Simulation summary

Formula, Symmetry, Case, Method, Remark, Highest zone-center phonon frequency [cm-1], measured
3R-tungsten disulphide, "R3m, #160", +1.2% shear strain between [11-20] and [1-100], PET-OMat-S+D3(BJ) (machine-learned potential), without LO-TO splitting, 425, "WS2 (P63/mmc): highest zone-centre phonon = 438 cm⁻¹ (at 300 K, by infrared reflectance, on a pressed pellet)"
rhombohedral SnCoF6, "R-3, #148", -, HSE06 hybrid DFT, without LO-TO splitting, 628, -
monoclinic PdGeS4, "P2/m, #10", -, DFT-LDA, without LO-TO splitting, 360, -
LiGaTe2, R-3m, -, HSE06 hybrid DFT, without LO-TO splitting, 252, LiGaTe2 (I-42d): highest zone-centre phonon = 340 cm⁻¹ (Raman and infrared spectra)